Computed values

Mo3Re2S10 in Cm, no. 8 by r2SCAN+D3(BJ) -> computed VBM–CBM gap 0.00 eV
CuInSn2 in P4/mmm, no. 123, neutral V_Cu, cell size N_atoms = 32 by r2SCAN+D3(BJ) -> D(E) averaged from about 0.4 eV below to about 0.4 eV above EF 0.378 states/eV per atom
Sb2Se3 in P21/m by PET-OMat-S (machine-learned potential) -> mean atomic volume 30.7 Å³/atom [observed: Sb2Se3 (Pnma): volume = 26.92 Å³/atom (diffraction)]
PtAu3In2 in C2/m, no. 12, (100) slab, 19.0 Å thick film by DFT (PBEsol) -> work function Φ 4.55 eV
SnGeIn4Te8 in C2/m, no. 12, 2D sheet, 1 layer thick by r2SCAN+rVV10 -> D(E) averaged from about 0.2 eV below to about 0.2 eV above EF 0.255 states/eV per atom
K2HgGeSe4 in I-42m, no. 121, (100) slab, 15.9 Å thick film by hybrid DFT (HSE06) -> mean distance to the closest neighbouring atom 2.651 Å, slab thickness between the outermost nuclei 14.88 Å, shortest interatomic contact 2.372 Å
BaIr2Ga3 in Cmcm, no. 63, Al_Ga (6-fold site), substituted fraction x = 1/12 by DFT (LDA) -> D(E) averaged from about 0.4 eV below to about 0.4 eV above EF 0.433 states/eV per atom
CaRu2O6 in P-31m, no. 162, (11-20) slab, 5.2 Å thick film by r2SCAN+D3(BJ) -> computed direct band gap 0.295 eV
LiSrZnF6 in P312, neutral F vacancy, 27-atom cell by rev-vdW-DF2 -> D(E) averaged from about 0.4 eV below to about 0.4 eV above EF 0.539 states/eV per atom
MgZr9In2 in P4/mmm, no. 123, Al_Mg, substituted fraction x = 1/4 by DFT (r2SCAN) -> lattice constant a 4.464 Å, cell length c 13.37 Å, average nearest-neighbor distance at the 12-coordinate dopant site 3.108 Å, ΔV/V (per-atom volumes) -0.607 %
La4PdAg3 in P4/mmm, no. 123 by r2SCAN+rVV10 -> heat of formation -0.37 eV/atom
Sc3Zr3MnSb2 in P-62m, no. 189 by hybrid DFT (HSE06) -> bulk modulus K 82 GPa